cubic ScAs(100) contact on TiO2(100) (P42/mnm) by r2SCAN+rVV10 with HSE06 band edges (remark: this method failed a lab check: a barrier's change between two metals on one substrate) => electron barrier 0.463 eV, hole barrier 2.91 eV
cubic LiF(100)/monoclinic SrBi2O4(100) stack by r2SCAN+rVV10 => work of separation 0.233 J/m², shortest distance across 3.07 Å, interface dipole -0.111 eV
rhombohedral GaF3(01-12)/tetragonal CuInSe2(101) stack by r2SCAN+rVV10 => work of separation 0.536 J/m², shortest distance across 2.21 Å, interface dipole 1.89 eV
F-43m AlP(110) on P-1 HfZrO4(001) [baddeleyite (001)] by r2SCAN+rVV10 with HSE06 band edges => valence offset (film less substrate) 2.04 eV, conduction offset (film less substrate) -1.07 eV
rhombohedral Ba3As2O8(0001)/cubic CdS(110) stack by r2SCAN+rVV10 => work of separation 0.363 J/m², shortest distance across 2.25 Å, interface dipole -1.63 eV
Sc3P in Pnma by DFT-r2SCAN => shear modulus 51 GPa, Young's modulus 126 GPa
tetragonal BiOCl(001) deposited on rhombohedral Sr2NI(11-20) by r2SCAN+rVV10 with HSE06 band edges => valence offset (film less substrate) -3.21 eV, conduction offset (film less substrate) -2.65 eV
RaLaFe2O5 in Pmma by DFT-r2SCAN => density 7.41 g/cm³, cohesive energy 5.70 eV/atom
cubic Ca(100)/cubic HfMo2(100) stack by r2SCAN+rVV10 => work of separation 2.33 J/m², shortest distance across 3.04 Å, contact potential -0.892 eV
cubic AuZn(100)/cubic SrO(100) stack by r2SCAN+rVV10 => shortest distance across 2.06 Å, interface dipole 3.45 eV
tetragonal CaMoO4(001)/cubic MgIn2S4(100) stack by r2SCAN+rVV10 => work of separation 0.674 J/m², shortest distance across 2.14 Å, interface dipole -2.74 eV
InTe in Fm-3m by r2SCAN with HSE06's edges => Schottky barrier for electrons against SrTiO3(001) by r2SCAN with HSE06's edges 1.41 eV, Schottky barrier for holes against SrTiO3(001) by r2SCAN with HSE06's edges 1.93 eV
W2B in I4/mcm by DFT-PBEsol => density 17.27 g/cm³, energy above competing phases -15 meV/atom, states at Fermi level 0.60 per eV per atom; vs experiment: density 17.13 g/cm³ (X-ray density)
cubic SrF2(111)/trigonal SrMg2N2(0001) stack by r2SCAN+rVV10 => work of separation 0.424 J/m², shortest distance across 2.19 Å, interface dipole -0.996 eV
hexagonal WSe2(0001) deposited on tetragonal AuI(001) by r2SCAN+rVV10 with HSE06 band edges => valence offset (film less substrate) 0.147 eV, conduction offset (film less substrate) -0.540 eV
Im-3m Cr(100) on C2/m Al2O3(100) by r2SCAN+rVV10 with HSE06 band edges (remark: this method failed a lab check: a barrier's change between two metals on one substrate) => electron barrier 0.887 eV, hole barrier 5.75 eV
InAs(100)–Mg interface by r2SCAN with HSE06 band edges (remark: this method failed a lab check: a barrier's change between two contacts on one III–V crystal; this method failed a lab check: a barrier's change between two nitrides or other such compounds on Si or Ge) => electron barrier -0.723 eV, hole barrier 0.973 eV
cubic CaS(100) deposited on rhombohedral InSe(0001) by r2SCAN+rVV10 with HSE06 band edges => valence offset (film less substrate) 0.0563 eV, conduction offset (film less substrate) 2.33 eV
cubic CaF2(111)/monoclinic BiVO4(110) stack by r2SCAN+rVV10 => work of separation 0.409 J/m², shortest distance across 2.40 Å, interface dipole 0.224 eV
Pm-3n Nb3Pt(110) on Fm-3m CdF2(110), fit 2 by r2SCAN+rVV10 (remark: this method failed a lab check: work of separation) => work of separation 2.96 J/m²
TaOs4Al3 in Im-3m, partner: MgO(001) by DFT-r2SCAN => work of adhesion to MgO(001) by r2SCAN 2.02 J/m²
SrZrO3/SrHfO3 heterojunction on a (001) SrHfO3 substrate by a dielectric-dependent hybrid + SOC => hole barrier from the first layer into the second -0.0159 eV, theoretical first layer's gap 5.92 eV, theoretical second layer's gap 6.44 eV
Tl2Cd5Te3F6 in I-4m2 by r2SCAN+rVV10 => energy of formation -1.58 eV/atom
BaCd2P2 in P-3m1 by DFT-HSE06 => theoretical least direct gap 1.54 eV, theoretical band gap with spin-orbit coupling 1.51 eV; vs experiment: band gap 1.46 eV (powder, photoluminescence)
cubic Al(100)/tetragonal MoSi2(001) stack by r2SCAN+rVV10 => work of separation 2.46 J/m², shortest distance across 2.43 Å, contact potential -0.279 eV
NbMo2BC in Cmcm by DFT-r2SCAN => density 8.51 g/cm³, energy above competing phases 118 meV/atom, cohesive energy 6.69 eV/atom, states at Fermi level 0.36 per eV per atom
rosiaite-type lead metaantimonate by DFT-r2SCAN => net moment 0.00 μB/atom
amorphous Al0.5Y0.5O0.91N0.39 gate dielectric on 4H-SiC by r2SCAN with hybrid band edges (remark: a learned potential made the glass; this method failed a lab check: barrier for electrons) => electron barrier 0.348 eV
monoclinic La2SiO5(010) deposited on tetragonal CdZnTe2(100) [zincblende (110)] by r2SCAN+rVV10 with HSE06 band edges => valence offset (film less substrate) -3.06 eV, conduction offset (film less substrate) 1.66 eV
cubic LaBi(100) contact on rhombohedral BaSnF6(10-10) by r2SCAN+rVV10 with HSE06 band edges (remark: this method failed a lab check: a barrier's change between two metals on one substrate) => electron barrier 1.39 eV, hole barrier 6.36 eV
Pd(001)/β-gallia-structured Al2O3(100) by r2SCAN+rVV10 => spacing 2.37 Å
Co3Si5P in P-3m1 by DFT-r2SCAN => volume 12.5 Å³/atom